Within r2SCAN shifted to the HSE06 gap, Zn2PCl [I-42d] is found to have a long-wavelength index of refraction of 2.32, a high-frequency dielectric constant of 5.39, a refractive index at 589 nm of 2.45, a Δn(λ → ∞) of 0.076, a birefringence (λ = 589 nm) of 0.096 and an Abbe coefficient of 13.
Au2 Ca1 In4 Sr1 [Amm2] was studied in r2SCAN, where its imaginary part of the interband dielectric function at 3 eV equals 13 and its imaginary part of the interband dielectric function at 5 eV equals 4.2.
Within r2SCAN, Sr3Pt4As4 [Pmmm] is found to have a bulk modulus B of 90 GPa.
Cu1 Hf1 Pt1 [I4mm] was studied in r2SCAN, where its L* (CIELAB colour) equals 71, its redness (a*) equals -3, its b* value equals 0.00 and its colour coordinate C* (CIELAB) equals 3.
Within r2SCAN, Ca2Cu4Ga3 [Cmce] is found to have an imaginary part of the interband dielectric function at 3 eV of 6.2 and an imaginary part of the interband dielectric function at 5 eV of 6.3.
Within r2SCAN, Hf5 Sc5 Si6 [Amm2] is found to have a number of electrons in occupied 3d states per Sc atom of 1.8, a centre of gravity of the occupied Sc 3d states with respect to the Fermi energy of -1.45 eV, a number of electrons in occupied 5d states per Hf atom of 3.2, a centre of gravity of the occupied Hf 5d states with respect to the Fermi energy of -2.15 eV, a number of electrons in occupied 3p states per Si atom of 3.2 and a centre of gravity of the occupied Si 3p states with respect to the Fermi energy of -2.70 eV.
Within r2SCAN+rVV10, C₁₅H₁₅CuN₂O₆P [P1̄] is found to have a ΔE_hull of 185 meV per atom, a cohesive energy Ec of 5.06 eV per atom and a density ρ of 1.80 g/cm^3.
Cs3 Mo3 Nd1 O12 [Pnma] was studied in r2SCAN, where its volume per atom equals 20 A^3/atom. Experimentally, it has a volume of 19.86 Å³/atom (diffraction).
Within r2SCAN, Ag6GaAl [P4/mmm] is found to have a Drude plasma energy ħΩ_p of 7.95 eV, a Fermi velocity vF (rms) of 11.9 ×10⁵ m/s, a ρ0 × λ of 9.58 ×10⁻¹⁶ Ω m², a smallest intraband plasma frequency of 7.94 eV, a maximum plasma energy ħω_p of 7.95 eV and a product of bulk resistivity and mean free path (ρ0λ) along the optimal axis of 9.42 ×10⁻¹⁶ Ω m².
Within r2SCAN with spin–orbit coupling, Mn1 P2 Ru1 Sr1 [I4̄m2] is found to have a MAE/V of 0.23 MJ/m³ and an E_MAE of 0.13 meV per magnetic atom.
In3 Se4 Sn1 [I4/mmm] was studied in r2SCAN+rVV10, where its volume per atom equals 25 A^3/atom.
Within r2SCAN+U, Cu1 F6 Fe1 [Fm3̄m] is found to have a magnetization M of 0.4 μB/atom.